Simulation summary

* SrLaAsSe (space group P4/mmm, #123): r2SCAN+rVV10 net spin moment 0.00 μ_B/atom
* La2PO2 (space group P-1, #2): r2SCAN E_f -2.95 eV atom⁻¹
* NaAs4O6Br (space group R3m, #160): vdW-DF3-opt2 E_f -1.34 eV atom⁻¹
* Ho2RuPt (space group Fm-3m, #225): r2SCAN (remark: 4f levels left out) computed VBM–CBM gap 0.00 eV
* KLiO (space group Cmce, #64): optB86b-vdW volume per atom 14.6 Å³ per atom
* NaErMgCl6 (space group Fdd2, #43): r2SCAN+rVV10 (remark: 4f moments left out) net spin moment 0.00 μ_B/atom
* ScCoNiSi2 (space group P4/nmm): r2SCAN volume per atom 13.5 Å³ per atom
* ZrIrSb (space group F-43m), no spin: r2SCAN computed minimum direct band gap 2.05 eV; vs experiment: ZrIrSb (F-43m): smallest direct gap 1.9 eV (powder, diffuse reflectance)
* Nb2Se (space group P4/nmm, #129): optB86b-vdW E_f -0.54 eV atom⁻¹
* boron nitride (BN) (space group P3112, #151): DD-r2SCANH computed VBM–CBM gap 6.48 eV; vs experiment: BN (hexagonal, P63/mmc): band gap 6.0 eV
* BaPdH (space group P21/c, #14): r2SCAN volume per atom 22.7 Å³ per atom
* H in Rh containing 100 ppm Pd at 180 °C and +1.5 GPa: VASP (PBEsol) (remark: positive pressure is hydrostatic tension) binding energy at the trapping site 0.0373 eV, log₁₀[D_app/(m² s⁻¹)] -12.33, log10 KS,eff (KS,eff in mol m⁻³ Pa^−½) -1.06, decimal logarithm of the permeability coefficient Φ in mol s⁻¹ m⁻¹ Pa^(−½) -13.38